Simulation summary

(0 1 0)-oriented monoclinic InGa₃AsPSb₂ surface (space group Cm), 10.5-Å-thick slab / HSE06 hybrid DFT / computed band gap 1.24 eV
(0 1 0)-oriented monoclinic Ag₂ZnSnO₄ surface (space group C2/m), 8.0-Å-thick slab / HSE06 hybrid DFT (remark: doubtful: the step to a band edge, which was taken from another method's bands, may not hold here) / computed band gap 0.98 eV
monoclinic BaSeS₃ (space group P2₁/m) / PBE0@PBE / computed band gap 2.54 eV
Ti (space group P6/mmm), (10-10) surface, 9.0 Å film / DFT-LDA / computed band gap 0.00 eV; vs lab value: bulk Ti (P63/mmc): band gap 0 eV (a metal, no gap)
t-HfO₂ / PBE0@PBE / computed band gap 7.19 eV; vs lab value: HfO2 (phase not stated): band gap 6.0 eV (gate dielectric)
(11-20)-oriented trigonal MgBeO₂ surface (space group P3m1), 13.5-Å-thick slab / HSE06@PBE / computed band gap 5.00 eV
Ge2BiSb3Te8 (space group Pm) / rev-vdW-DF2 / computed band gap 0.25 eV
AlAs, (10-10)-oriented slab, ~14 Å thick, outermost As replaced by P / HSE06@PBE / computed band gap 2.26 eV